DFT results

| formula | symmetry | case | theory | remark | result | experiment |
|---|---|---|---|---|---|---|
| FHNiO | R3m, #160 | tetrahedral spin order | HSE | - | magnetic moment per atom 0.00 Bohr magnetons per atom | - |
| Cd₃Mg₃Se₄Te₂ | P3m1, #156 | - | PET-OMAD-S+D3(BJ) (machine-learned potential) | without LO-TO splitting | highest optical phonon frequency at Γ 320 cm⁻¹ | - |
| HfV5Cr2 | I4/mmm | - | LDA | - | theoretical band gap 0.00 eV | - |
| F₆HgTc | C2/m, #12 | - | r²SCAN+D3(BJ) | - | theoretical band gap 0.00 eV | - |
| Ir₅P₅Ta₄ | I4̄, #82 | - | optB88-vdW | - | theoretical min. direct gap 1.106 eV | - |
| Pd2NiIn | P4/mmm | - | r²SCAN+rVV10 | - | DOS within ~0.2 eV of EF 0.691 states/eV per atom; mean magnitude of the group velocity on the Fermi surface 3.402 10⁵ m/s; spin polarization near EF -68.03 %; maximum spin magnetic moment on a single atom 0.627 μ_B | - |
| BaMoO₆P | P312, #149 | - | vdW-DF-cx | - | magnetic moment per atom 0.11 Bohr magnetons per atom | - |
| Ba₂HfSe₄ | P2₁/m, #11 | +1.12% [100]/[010] shear strain | GGA-PBEsol | - | theoretical min. direct gap 1.923 eV | - |
| BiO₆Sr₂Ta | C2/m, #12 | - | GGA-PBEsol | without LO-TO splitting | highest optical phonon frequency at Γ 755 cm⁻¹ | - |
| As₂CSc₄ | I4/mmm, #139 | - | WC | - | atomic volume 18.3 Å³/atom | - |
| BaFe4O7 | P63/m | +1.5% uniaxial strain along [1-100] | r²SCAN | not the ground state | magnetic moment per atom 1.67 Bohr magnetons per atom | - |
| Mg2Zn4Se5S | P1 | - | r²SCAN | - | theoretical min. direct gap 2.212 eV | - |
| Cd₅FeZr₆ | Immm, #71 | - | GGA-PBEsol | - | formation energy -0.11 eV/atom | - |
| NiZn7 | Fm-3m | -2.4% biaxial strain in the (111) plane | GGA-PBEsol | - | atomic volume 12.8 Å³/atom | - |
| ScMnFe2C | P4/mmm | - | LDA | doubtful; without LO-TO splitting | highest optical phonon frequency at Γ 701 cm⁻¹ | - |
| ordered Na₁.₅Rb₀.₅KBi | P3m1, #156 | - | GGA-PBEsol | - | DOS within ~0.2 eV of EF 0.485 states/eV per atom | - |
| P₄Sn₃ | P4̄3m, #215 | +1.6% equibiaxial strain in (111) | GGA-PBEsol | - | harmonic average of the effective mass of holes over crystal directions 0.392 m0; median optical transition energy 3.032 eV; total energy per atom referenced to zero strain 3.615 meV atom⁻¹; average in-plane normal stress (+ tensile, − compressive) 1.562 GPa | - |
| Y2NiGa | P4/mmm | on the lattice of Sc2NiGa | PBEsol+DMFT | - | largest paramagnetic-state d-shell local moment at long times 0.070 μ_B; highest instantaneous on-site magnetic moment of the d electrons 1.017 μ_B; mass enhancement m*/m 1.091 | - |
| Ag₄AlCu₃ | I4/mmm, #139 | - | EAM (force field) | - | VRH shear modulus G 37.57 GPa; VRH-averaged elastic modulus E 101.9 GPa; elastic stiffness coefficient c11 150.4 GPa; elastic stiffness coefficient c12 101.6 GPa; elastic stiffness coefficient c13 105.6 GPa; elastic stiffness coefficient c33 138.3 GPa | - |
| La₂O₆PbTi | R3, #146 | - | LAK | - | atomic volume 16.0 Å³/atom | - |
| AlBGa₄N₆ | R3, #146 | - | PET-OMat-S+D3(BJ) (machine-learned potential) | - | atomic volume 10.2 Å³/atom | - |
| MgSiO3 post-perovskite | Cmcm | - | r²SCAN | - | CBM effective mass 0.39 m0 | - |
| C3H9ClSi | P21/m | at 4 GPa | HISS+SOC | - | theoretical min. direct gap 8.385 eV; harmonic average of the effective mass of holes over crystal directions 1.407 m0 | - |
| pyrite-type PbO2 | Pa-3 | - | LDA | - | atomic volume 13.0 Å³/atom | PbO2 (P42/mnm): volume = 13.87 Å³/atom (diffraction) |
| C4F12O5Sb2 | C2/c | at 1 GPa | vdW-DF3-opt1 | - | theoretical min. direct gap 3.830 eV | - |
| In₃MnNi₂ | P4/mmm, #123 | - | r²SCAN | - | elastic stiffness coefficient c33 120.3 GPa; elastic stiffness coefficient c44 61.48 GPa; maximum spin magnetic moment on a single atom 3.834 μ_B; Poisson's ratio (Voigt–Reuss–Hill average) 0.326; longitudinal wave speed cL in a polycrystal 4.232 km s⁻¹; polycrystalline transverse sound velocity 2.152 km s⁻¹ | - |
| Cs2KMoBr6 | Fm-3m | - | DD-r²SCANH | - | maximum spin magnetic moment on a single atom 2.597 μ_B | - |
| RbSScSe | R3m, #160 | - | SCAN+rVV10 | - | formation energy -1.94 eV/atom | - |
| AgAlO₈SSe | C2/m, #12 | ordered C2/m structure with 0% unlike-atom pairs | GGA-PBEsol | - | formation energy -1.37 eV/atom | - |
| Bi₂FeNb₆ | P6̄2m, #189 | - | r²SCAN+rVV10 | - | formation energy 0.14 eV/atom | - |
| Bi₄La₃Li₃ | I4̄3d, #220 | - | MACE-MPA-0 (machine-learned potential) | without LO-TO splitting | highest optical phonon frequency at Γ 380 cm⁻¹ | - |
| Nb₃W₅ | Im3̄m, #229 | -3.6% equibiaxial strain in (001) | AM05 | - | DOS within ~0.2 eV of EF 0.453 states/eV per atom | - |